Simulation summary

- alpha-SnSe in Pnma, #62, isolated sheet, 4 layers: HSE06@PBE calculated smallest direct gap 1.334 eV [measured: bulk SnSe (orthorhombic (GeS-type, Pnma)): smallest direct gap 1.07 eV (single crystal, 20 K, photoreflectance)]
- MnPSe3 in C2/m, sheet, 1 layer: rev-vdW-DF2 mean distance to the nearest neighbour 2.322 Å, height between the outermost atoms 3.367 Å, lattice constant a 6.302 Å